First-principles data

Fe5Pt4Ni (Pmmm), (110) surface, 8.6 Å film by DFT-PBEsol => surface energy per unit area 2.1 J/m²
YPt2Cu2 (I4/mmm), (100) surface, 7.5 Å film by HSE12s => vacuum work function 3.9 eV
MoPAs (No. 12) by DFT-PBEsol => Θ$_D$ (elastic) 520.5 K
ilmenite zinc metastannate, Cu$_{\mathrm{Sn}}$ center, 1 in 8 by DFT-PBEsol => calculated widest band gap in the vicinity of the Fermi level 0.721 eV, calculated electronic gap between occupied and empty levels 0.000 eV; vs experimental value: undoped ZnSnO3 (R-3): band gap 3.7 eV (powder, optical absorption)
(110) Ti$_4$PdS$_8$ surface (No. 119), 9.9 Å film by vdW-DF (remark: doubtful) => vacuum work function 5.4 eV
Ti$_2$NbWCo$_2$ (No. 139) by DFT-PBEsol => bulk modulus B$_0$ 207 GPa
Sb$_2$TeSe$_2$ (No. 12) by r²SCAN+rVV10 => calculated bandgap energy 0.2 eV
Sc$_4$AgZnGa$_2$ (No. 166), La$_{\mathrm{Sc}}$ center (8-fold site), 1 in 16 by DFT-r2SCAN => cell parameter a 4.791 Å, c-axis lattice parameter 23.53 Å, ⟨d⟩ from the doped site to its 8 NNs 3.079 Å, relative change in volume per atom 2.828 %
AgAlS$_2$ (silver aluminium sulfide) (No. 156), Te$_{\mathrm{S}}$ center (4-fold site), 12.5% Te by DFT-HSE06 => calculated widest band gap in the vicinity of the Fermi level 1.979 eV, calculated electronic gap between occupied and empty levels 1.979 eV; vs experimental value: undoped AgAlS2 (chalcopyrite, I-42d): band gap 3.13 eV
(10$\bar{1}$1) CaPt$_6$B$_2$ surface (No. 191), 10.8 Å film by DFT-r2SCAN => calculated bandgap energy 0.0 eV
NbNi2Sn (Fm-3m), (110) surface, 13.0 Å film by r²SCAN+rVV10 => density of states within about 0.2 eV of the Fermi energy 0.537 states/eV per atom
PtAu3 (R-3m), (11-20) surface, 5.7 Å film by r²SCAN+SOC => vacuum work function 5.0 eV